Computed values

tetragonal BaFe₂As₂, (110) biaxial strain, ε∥ = -2.25%, ε⊥ = 0 by DFT-PBE (remark: doubtful) -> mean distance to the nearest neighbour 2.508 Å, shortest distance from As to its first shell of neighbours 2.303 Å, longest distance from As to its first shell of neighbours 2.303 Å
Cu3NbS4 in P-43m, on the lattice of Cu3VS4 by DFT-HSE06 -> calculated band gap 2.65 eV
rhombohedral Zn₃InAlO₆ in R3m, uniaxial ε_[0001] = +2%, ε⊥ = 0 by DFT-PBEsol -> lowest optical phonon at the zone centre (negative if imaginary) 56.01 cm⁻¹
rhombohedral BaFe₂TiO₆ in R3, +2% axial strain in the [0001] direction by DFT-r2SCAN -> mean transverse strain -0.422 %
tetragonal ordered InP₀.₅As₀.₅ in P-4m2 by DFT-PBEsol -> volume 26.8 Å³/atom
cubic Ta₂MoOs in Fm-3m, ε_biax = -1.5% in the (001) plane by DFT-PBE -> volume 16.1 Å³/atom
wurtzite GaN in P63mc, -0.75% biaxial strain in the (0001) plane by GFN1-xTB (tight binding) (remark: without LO-TO splitting) -> highest zone-center phonon frequency 464 cm-1; vs measured: unstrained GaN (P63mc): highest zone-centre phonon 692 cm⁻¹ (300 K, inelastic x-ray scattering)
trigonal GeSi₂C₂Sn in P3m1 by DFT-PBE (remark: doubtful: it includes the strain energy of another functional's geometry) -> formation energy 0.49 eV/atom
hexagonal InP in P6₃/mmc by GFN1-xTB (tight binding) -> bulk modulus 91 GPa; vs measured: InP (cubic, F-43m): bulk modulus 71 GPa
hexagonal ordered MnSe₀.₅Te₀.₅ in P-6m2, ε_biax = +0.8% in the (0001) plane by rev-vdW-DF2 -> largest spin moment on one atom 3.956 μB
CoPtPd2Si4 in Pm, -2% uniaxial strain along [010] by DFT-PBEsol -> density of states within about 0.2 eV of the Fermi level 0.277 states/eV per atom, energy relative to the unstrained cell 1.511 meV/atom, uniaxial stress, positive in tension -1.628 GPa
AuNi3 in Pmmm by EAM (force field) -> shear modulus (Hill average) 41.88 GPa, Young's modulus (Hill average) 114.0 GPa, Poisson's ratio (Hill average) 0.361, longitudinal speed of sound in a polycrystal 3.938 km/s, transverse speed of sound in a polycrystal 1.836 km/s, elastic Debye temperature 265.4 K